MnCu$_{3}$Se$_{2}$S$_{2}$ (Cmm2) by r²SCAN => DOS within ~0.2 eV of E$_{F}$ 0.330 states/eV per atom, spin polarisation near the Fermi level 96.22 %, largest local magnetic moment (spin contribution) 2.737 μ_B
PuGa (I4/mmm) by TM (remark: doubtful: it includes the strain energy of another functional's geometry) => ΔH$_{f}$ -0.58 eV atom⁻¹
NiCo5Al4 (P4/mmm), at 5 GPa by PBEsol+DMFT => largest paramagnetic-state d-shell local moment at long times 0.444 μ_B, maximum short-time (τ = 0) d-shell moment 1.436 μ_B, mass enhancement m*/m 1.834
Rb2HfClBr5 (I4mm) by HSE => ΔH$_{f}$ -1.90 eV atom⁻¹
ordered Ga$_{0.75}$Al$_{0.25}$P$_{0.25}$As$_{0.75}$ (Pmm2), +3% uniaxial strain along [100], other dimensions held by r²SCAN => calculated band gap 1.23 eV
Fe6GaAl (P4/mmm) by HSE (remark: doubtful: it relaxed to a cell whose proportions differ from the given one's by over 8%) => magnetization M 2.12 Bohr magnetons per atom
C$_{22}$H$_{14}$N$_{2}$ (P2$_{1}$/c), at 2 GPa by BEEF-vdW => volume per atom 9.0 Å^3/atom [experiment: C22H14N2 (P21/c) at ambient pressure: volume 9.59 Å³/atom (293 K, diffraction)]
Sc$_{2}$SeTe$_{2}$ (R3m) by rev-vdW-DF2 => volume per atom 27.4 Å^3/atom